With PET-OMat-S (machine-learned potential), we obtain for dhcp Pd (P63/mmc) (+3% biaxial strain in the (0001) plane) (remark: without LO-TO splitting) a highest zone-center phonon frequency of 208 cm-1. With PBEsol, we obtain for ScInAl2N4 (I-4) (-3% biaxial strain in the (001) plane, other dimensions held) (remark: without LO-TO splitting) a highest zone-center phonon frequency of 747 cm-1. Calculations on TiMoN2 (R-3m) with PET-OMAD-S (machine-learned potential) (remark: without LO-TO splitting) yield a highest zone-center phonon frequency of 585 cm-1. With GFN1-xTB (tight binding), we obtain for CuPt-ordered GaAlAs2 (-4.5% uniaxial strain along [0001]) (remark: without LO-TO splitting) a highest zone-center phonon frequency of 345 cm-1. Calculations on Na5Cd2As3 (I4/mmm) with PET-OMat-S (machine-learned potential) (remark: without LO-TO splitting) yield a highest zone-center phonon frequency of 204 cm-1. With PBE, we obtain for a two-dimensional structure of Sn2ZnO3 (remark: without LO-TO splitting) a highest zone-center phonon frequency of 526 cm-1. With GFN1-xTB (tight binding), we obtain for GeSi5 (P2/m) (at 2 GPa) (remark: without LO-TO splitting) a highest zone-center phonon frequency of 464 cm-1. Calculations on K2PtC2 (P-3m1) (+3% uniaxial strain along [11-20]) with PBE (remark: without LO-TO splitting) yield a highest zone-center phonon frequency of 1779 cm-1. In experiments on unstrained K2PtC2 (P-3m1), the highest zone-centre phonon is 1840 cm⁻¹ (powder, Raman).